tetragonal NaHSe (P4/nmm) by HSE06+D3(BJ) => theoretical band gap 3.3 eV
Au4CdHgBr8 (Amm2) by optB88-vdW (remark: doubtful: it relaxed to a cell whose proportions differ from the given one's by over 8%) => theoretical band gap 0.7 eV
tetragonal AlNi5Mn (P4/mmm) by WC (remark: not the ground state) => theoretical band gap 0.0 eV
orthorhombic Ni4PdPt3 (Pmm2) by HSE06 => theoretical band gap 0.0 eV
trigonal SnY3Mg2 (P-3m1) by HSE06 => theoretical band gap 0.0 eV
orthorhombic ordered Cs0.5Rb0.5O (C2221), C2 ordered phase, 75% dissimilar pairs by HSE06 => theoretical band gap 3.3 eV
orthorhombic VSr3N3 (Cmcm), in the unit cell of Sr3NbN3 by HSE06 => theoretical band gap 1.8 eV
15R-ZnS, shear strain of +0.75% between the [1-100] and [11-20] directions by WC => theoretical band gap 2.4 eV [observed: unstrained ZnS (phase not stated): band gap 3.68 eV (300 K)]
tetragonal Al4Ag2PtIr (P4mm), uniaxial strain ∥ [100]: +1.5% by r2SCAN+SOC => theoretical band gap 0.0 eV
monoclinic Cu2GeS3 (Cc) by r2SCAN => theoretical band gap 0.4 eV [observed: band gap 1.59 eV (exciton photoluminescence)]
Mn14CrCo (P4/mmm), at 12 GPa by r2SCAN => theoretical band gap 0.0 eV
monoclinic Zr4PSe5 (C2/m), under biaxial strain of +1.6% in the (001) plane by r2SCAN => theoretical band gap 0.0 eV
hexagonal Ne (P63/mmc) by HSE06+D3 => theoretical band gap 14.7 eV [observed: Ne (solid, Fm-3m): band gap 21.4 eV (single crystal)]
Ga7P2Bi4Sb (R3m) by HSE12s (remark: doubtful) => theoretical band gap 0.2 eV
trigonal Bi2SbTe3 (P-3m1), uniaxial ε_[0001] = -4.5%, ε⊥ = 0 by vdW-DF3-opt1 => theoretical band gap 0.0 eV
monoclinic CdPb2S2Se (C2/m) by AM05 => theoretical band gap 0.4 eV